DFT results

Q: What does optB88-vdW give for bcc elemental iron(001) in #229 (t_film = 9.8 Å)?
A: The electronic density of states near the Fermi level (within about 0.2 eV) is 1.256 states/eV per atom, the spin polarisation in the vicinity of the Fermi level is -6.41 % and the largest on-site spin moment is 2.834 μ_B.

Task: estimate the DFT (PBE) result for a neutral Ti vacancy in TiNi6Al in P4/mmm (32-atom cell).
Answer: average outward displacement of the defect's nearest neighbors -0.040 Å and maximum atomic displacement in the host lattice 0.056 Å

Task: estimate the DFT (PBE) result for the (11-20) surface of rhombohedral LaGaO3 in R-3c (5.6 Å film).
Answer: γ_surf 0.78 J/m2

Task: estimate the PBE+D3(BJ) result for a sheet of TiTaS2Te2 in C2/m (1 layer).
Answer: heat of formation -0.77 eV per atom

Q: What does DFT (PBE) give for Hf4CN(010) in #65 (t_film = 7.6 Å)?
A: The vacuum work function is 3.42 eV.

As measured, TiO2 (rutile, P42/mnm) has an electron affinity of 3.9 eV (approximate).
Q: What does RPBE give for rutile titania(100) (t_film = 4.6 Å)?
A: The conduction band minimum below the vacuum level is 4.56 eV.

Q: What does DFT (PBEsol) give for MgCdZn3Se5(100) in #44 (t_film = 8.2 Å)?
A: The γ_surf is 0.40 J/m2.

Q: What does DFT (PBEsol) give for the (010) surface of beta-Ag2Te in P21/c (8.8 Å film)?
A: The mean nearest-neighbour (NN) spacing is 2.724 Å, the slab thickness between the outermost nuclei is 7.927 Å and the minimum interatomic distance is 2.693 Å.

Q: What does HSE06 hybrid DFT give for ordered Na0.5Li0.5Cl(110) in #123 (t_film = 5.4 Å)?
A: The theoretical smallest direct gap is 6.643 eV.

Task: estimate the DFT (PBE) result for Fe2PtNi9(0001) in #164 (t_film = 6.2 Å).
Answer: mean nearest-neighbour (NN) spacing 2.519 Å, slab thickness between the outermost nuclei 4.136 Å and minimum interatomic distance 2.511 Å

Task: estimate the HSEsol result for a neutral Br antisite on the As site in Sr₃AsBr₃ in Pm3̄m, cubic (simulation box of 28 atoms) (remark: doubtful).
Answer: cell spin magnetic moment 0.248 μ_B and largest on-site spin moment 0.006 μ_B

Task: estimate the rVV10 result for bismuth at the tellurium position (BiTe) (site 3 of 8) in ZrMo3Te8 in #6 (on 1 of 16 sublattice sites).
Answer: electronic density of states near the Fermi level (within about 0.4 eV) 0.554 states/eV per atom

Task: estimate the DFT (PBEsol) result for the (110) surface of L10 NiFe in P4/mmm (3.5 Å film).
Answer: electronic density of states near the Fermi level (within about 0.2 eV) 0.984 states/eV per atom, spin polarisation in the vicinity of the Fermi level -65.17 % and largest on-site spin moment 2.818 μ_B

Q: What does DFT-LDA give for arsenic at the selenium position (AsSe) in CdI2-type tin(IV) selenide (on 1 of 18 sublattice sites) (remark: doubtful: it includes the strain energy of another functional's geometry)?
A: The substitution energy E_sub is 1.35 eV.

Task: estimate the DFT (PBEsol) result for Fe5CoNi4 in #10.
Answer: electronic density of states near the Fermi level (within about 0.2 eV) 0.798 states/eV per atom, spin polarisation in the vicinity of the Fermi level -30.76 % and largest on-site spin moment 2.512 μ_B

Task: estimate the r2SCAN+rVV10 result for NiAgAl2 in #166.
Answer: electronic density of states near the Fermi level (within about 0.2 eV) 0.350 states/eV per atom and average band velocity magnitude at EF 7.652 10⁵ m/s

Q: What does r2SCAN meta-GGA give for MgZnW2O8 in #3?
A: The theoretical largest energy gap near the Fermi level is 3.576 eV and the theoretical E_LUMO − E_HOMO is 3.576 eV.

Task: estimate the DFT (PBE) result for VRuN in I-4m2.
Answer: atomic volume 11.0 Å³ per atom

Q: What does DFT (PBEsol) give for a neutral scandium self-interstitial (Sc_i) in RbMg4ScAs4 in #10 (supercell of 30 atoms)?
A: The maximum atomic displacement in the host lattice is 0.296 Å.

Task: estimate the DFT (PBEsol) result for MnFeNi in #156.
Answer: atomic volume 10.2 Å³ per atom

Task: estimate the r2SCAN+rVV10 result for an atomically thin sheet of Nb2S5 in #59 (2-layer).
Answer: conduction band minimum below the vacuum level 5.88 eV

Task: estimate the DFT (PBEsol) result for ordered GaP0.8Sb0.2 in #44 (remark: doubtful: it includes the strain energy of another functional's geometry).
Answer: heat of formation -0.30 eV per atom

Task: estimate the DFT-LDA result for an atomically thin sheet of InSbTe3 in #12 (2-layer) (remark: doubtful).
Answer: electronic density of states near the Fermi level (within about 0.2 eV) 0.150 states/eV per atom

Task: estimate the rVV10 result for an atomically thin sheet of PbGeBr2I2 in #10 (thickness 1 layer).
Answer: energy of cleavage 0.25 J/m2

Q: What does r2SCAN+rVV10 give for ZrMoIr2Si2(010) in #26 (t_film = 7.2 Å)?
A: The electronic density of states near the Fermi level (within about 0.2 eV) is 0.779 states/eV per atom.

Task: estimate the rev-vdW-DF2 result for tungsten at the molybdenum position (WMo) (site 4 of 4) in ordered MoSe0.25Te1.75 in #156 (on 1 of 12 sublattice sites).
Answer: substitution energy E_sub 0.60 eV

Task: estimate the SevenNet-l3i5 (machine-learned potential) result for ordered W0.5Mo0.5Si2 in #11.
Answer: heat of formation -0.44 eV per atom

In the lab, ZnTe (F-43m) shows a volume of 28.08 Å³/atom (diffraction).
Q: What does DFT (PBE) give for zinc-blende ZnTe?
A: The atomic volume is 29.5 Å³ per atom.

Task: estimate the DFT-LDA result for a film with its surfaces parallel to the (010) planes of Ca2AgSi (slab thickness of about 8 Å, surface indexed in the ordered cell).
Answer: electronic density of states near the Fermi level (within about 0.2 eV) 0.595 states/eV per atom

Q: What does r2SCAN+D3(BJ) give for an atomically thin sheet of WMo2S3Se3 in #8 (2-layer)?
A: The theoretical energy band gap is 1.21 eV.

Q: What does DFT (PBEsol) give for ordered Hf0.5Ti0.5O2(100) in #119 (t_film = 3.9 Å)?
A: The mean nearest-neighbour (NN) spacing is 1.886 Å, the slab thickness between the outermost nuclei is 3.218 Å and the minimum interatomic distance is 1.775 Å.

Q: What does DFT-LDA give for CrB4 in Immm (remark: doubtful: it includes the strain energy of another functional's geometry)?
A: The heat of formation is -0.35 eV per atom.